First-principles data

Crystal & Symmetry & System & Theory & Remark & Static k value & experiment \\
\hline
Zn3SSeTe & Cm & - & PBEsol & doubtful & 11 & - \\
CdInAlSe$_{3}$Te & P1 & [100] axis strained uniaxially by +2.4% & r²SCAN & - & 10 & - \\
SrPbO$_{3}$ & R$\bar{3}$ & - & PBEsol & - & 13 & - \\
ZnAl2SnN4 & I-4 & - & PBEsol & - & 10 & - \\
SrCaHf$_{2}$O$_{6}$ & Pmc2$_{1}$ & - & PBEsol & - & 31 & - \\
InGa$_{2}$Al$_{2}$N$_{5}$ & I$\bar{4}$m2 & - & PBEsol & - & 11 & - \\
K2RbIrH6 & Fm-3m & - & r2SCAN+D3(BJ)-ATM & - & 7 & - \\
Ca$_{6}$ZrSe$_{8}$ & Fm$\bar{3}$m & 4 GPa & PBEsol & - & 13 & - \\
orthorhombic BaSiO$_{3}$ & - & - & r²SCAN & - & 12 & static permittivity = 11.1 (polycrystal, 92.4% dense, Hakki-Coleman resonator) \\
SrAl$_{2}$TiO$_{6}$ & R$\bar{3}$ & - & PBEsol & - & 17 & - \\
K$_{2}$HSeI & P2$_{1}$/m & - & r²SCAN & - & 5 & - \\
Ga2SSe2 & Cc & - & PBEsol & - & 12 & - \\